Within the study of a defect (r²SCAN, against HSE06's band edges, with one trapped carrier's self-interaction removed), a lithium dopant on a magnesium site in KMg3AsTe2 in P6_3/mmc, no. 194 is found to have a formation energy of the defect with the Fermi level at mid-gap, under growth conditions that favour it of 0.23 eV.

Within r2SCAN, a (110) slab of chalcopyrite zinc silicon diphosphide in I-42d, no. 122 is found to have a γ_surf of 0.97 J m-2.

LuHfN2 in Fd-3m was studied in r2SCAN, where its total magnetic moment per atom equals 0.00 μ_B/atom.

Ba3Pt2Te in P6_3/mmc, no. 194 was studied in r²SCAN+rVV10, where its mean atomic volume equals 35.4 Å³/atom.

Within r2SCAN, CoMnV5N7 in P3m1 is found to have a largest local moment of 2.27 Bohr magnetons, a saturation magnetic polarisation Js of 0.03 T, a magnitude of the spin polarization at the Fermi level of 1 % and an E(lowest non-FM order) − E(FM) of -15 meV per magnetic atom.

Within HSE06, dicobalt trioxide in R-3c, no. 167 is found to have a mean atomic volume of 8.4 Å³/atom.

Be2GaPN4 in I-4 was studied in r2SCAN, where its mean atomic volume equals 8.6 Å³/atom.

rock-salt LaP in Fm-3m was studied in HSE06, where its total magnetic moment per atom equals 0.00 μ_B/atom.

Pd4S in P-421c was studied in RPBE (remark: on (112)), where its potential of zero charge (RPBE) equals 0.18 V and its double-layer capacitance (RPBE) equals 14.3 μF/cm².

YTiSi in P4/nmm, no. 129 was studied in PBEsol, where its total magnetic moment per atom equals 0.00 μ_B/atom.

Ge15Se2 in P-3m1 was studied in HSE06, where its calculated band gap equals 0.71 eV.

A (111) slab of Sr2MgTeO6 in C2/m, no. 12 was studied in r2SCAN, where its γ_surf equals 1.44 J m-2.

Within r²SCAN+rVV10, a (010) slab of Sc2HfGe7Te12 in C2/m, no. 12 is found to have a γ_surf of 0.40 J m-2.

Within r2SCAN, SrCaBiTaO6 in P2_1, no. 4 is found to have a formation energy of -2.77 eV/atom.

NaReO3 in P2_1/m, no. 11 was studied in HSE06, where its calculated band gap equals 1.01 eV.

Within r2SCAN, Cu2CdGe5S12 in I-4, no. 82 is found to have a total magnetic moment per atom of 0.00 μ_B/atom.

La2WO6 in P212121 was studied in r²SCAN+U, where its mean specific surface energy of the Wulff polyhedron equals 0.86 J m-2, its fraction of the Wulff shape covered by the predominant {hkl} family equals 31 %, its flatness of the Wulff construction equals 1.08, its elongation of the Wulff shape equals 1, its sphericity (Wulff construction) equals 0.93 and its 5 nm particle formation energy equals -3.169 eV/atom.

Within r2SCAN, a (100) slab of diamond-cubic germanium in Fd-3m, no. 227 is found to have an ionization energy of 4.83 eV. In the lab, Ge (Fd-3m) shows an ionisation energy of 4.9 eV (sum of gap and electron affinity).

GaAl3Ge4As4O24 in Pmm2, no. 25 was studied in r²SCAN+rVV10, where its conduction-band density of states effective mass equals 0.33 m_0, its DOS effective mass md* for holes equals 1.39 m_0, its closest approach in energy of the next band to the lowest conduction band in the vicinity of the CBM equals 1.49 eV, its lightest principal electron mass equals 0.30 m_0, its electron effective mass in the heaviest direction equals 0.36 m_0 and its energy of the lowest opposite-spin conduction state above the conduction band minimum equals 0.00 eV.

TlInCl2 in Amm2, no. 38 was studied in r²SCAN+rVV10, where its total magnetic moment per atom equals 0.00 μ_B/atom.

Within r2SCAN, YNiGa in Pnma, no. 62 is found to have a total magnetic moment per atom of 0.00 μ_B/atom.

The (001) surface of CdZn(NH2)F3 in P21 was studied in r2SCAN, where its ionization energy equals 6.37 eV.

Within r²SCAN+U, Ti3Sn9O16 in C222 is found to have a mean atomic volume of 15.8 Å³/atom.

SrLa6Mn4Fe3GaO24 in R3 was studied in HSE06, where its calculated band gap equals 3.15 eV.

Within r²SCAN+rVV10, HgSe in Pa-3 is found to have a mean atomic volume of 26.0 Å³/atom. In experiments on HgSe (F-43m), the volume is 27.98 Å³/atom (diffraction).

Within r²SCAN+rVV10, averaged at 300 K, Sn(SO4)F2 in P2_1/c, no. 14 is found to have an average effective mass of holes of 7.34 m_0.

Within r²SCAN+rVV10, the (001) surface of Rh2SnAs in Pmn21 is found to have a γ_surf of 1.75 J m-2.

MnRh2Ga2Al2 in R-3m, no. 166 was studied in r2SCAN, where its mean atomic volume equals 14.8 Å³/atom.

CaMgB4C4 in P4/nbm, no. 125 was studied in r²SCAN+rVV10, where its total magnetic moment per atom equals 0.00 μ_B/atom.

Within r2SCAN, Hf2Pb2B in P-3m1 (remark: the magnetic order is undecided) is found to have a total magnetic moment per atom of 0.15 μ_B/atom.

Within r2SCAN, MoPt2 in Immm, no. 71 is found to have a total magnetic moment per atom of 0.00 μ_B/atom.

Nb2PSe2 in P21/m was studied in r2SCAN, where its shear modulus of elasticity equals 55 GPa and its tensile modulus equals 135 GPa.